| crystal | symmetry | case | theory | remark | calculated band gap [eV] | expt. |
|---|---|---|---|---|---|---|
| C12H16NiO2Te8 | P-1 | - | HISS | - | 0.00 | - |
| antifluorite Mg2Ge | Fm-3m | -1% uniaxial strain along [001] | MN12-SX | - | 0.65 | unstrained Mg2Ge (Fm-3m): band gap 0.55 eV (polycrystal, thermal gap, extrapolated to 0 K) |
| Ca2MgAg4Cd3 | P-4m2 | - | HSE06 | - | 0.00 | - |
| USn | R-3m | +2.4% uniaxial strain along [0001], other dimensions held | HSE06 | doubtful: it relaxed to a cell whose proportions differ from the given one's by over 8% | 0.00 | - |
| Cs4Pb2Cl4IBr3 | Amm2 | - | r2SCAN | - | 2.93 | - |
| Sn3PtS7Te | R3m | +3% uniaxial strain along [0001], other dimensions held | r2SCAN | - | 0.73 | - |
| CoNi3Sn2 | P-3m1 | -2.4% biaxial strain in the (0001) plane | HISS | - | 0.00 | - |
| Ge7Si | P-4m2 | - | B3LYP | doubtful: the k-mesh, or the interpolation on it, may be too coarse | 1.30 | - |
| Li2GeO3 | Cc | - | PBEsol+U+D3(BJ) | - | 3.51 | Li2GeO3 (Cmc21): optical gap 6.0 eV |
| CoZn6Pd | P4/mmm | at 20 GPa | r2SCAN | - | 0.00 | - |
| CdZrF6 | Cmme | on the lattice of PbZrF6 | PBEsol | - | 4.00 | - |
| GaAl3PAs3 | P3m1 | - | r2SCAN | - | 1.69 | - |
| NpSn3 | P4/mmm | +1% biaxial strain in the (100) plane | HISS | - | 0.00 | unstrained NpSn3 (phase not stated): band gap 0 eV (metallic, no gap) |
| KZn2BO3F2 | R32 | - | PBEsol | - | 3.39 | - |
| Ca2NiO4 | I4/mmm | spins alternating (001) planes | HSE06 | - | 0.00 | - |
| PdAgZnAl | F-43m | - | HSEsol | - | 0.00 | - |
| ScVSb | I4/mmm | - | PBEsol+DMFT | - | 0.00 | - |
| O | P41212 | at 6 GPa | LC-ωPBE | doubtful | 8.47 | - |
| AlH2Br | C2/m | - | TPSSh | - | 5.56 | - |
| Mg2Ir2Ga3 | C2/m | - | LDA | - | 0.00 | - |
| InB3N3Sb | Cm | - | LDA | - | 0.00 | - |
| LuSiO | R-3m | - | HSE06 | - | 1.29 | - |
| Ba2LaTaO6 | R-3 | -1.5% biaxial strain in the (11-20) plane | HSE06 | doubtful: the cells may differ in a second way, such as a distortion that only some of them made, so their differences needn't come from the stated change | 5.11 | - |
| Ag2Bi2SeS5 | Cm | at 3 GPa | r2SCAN | - | 0.00 | - |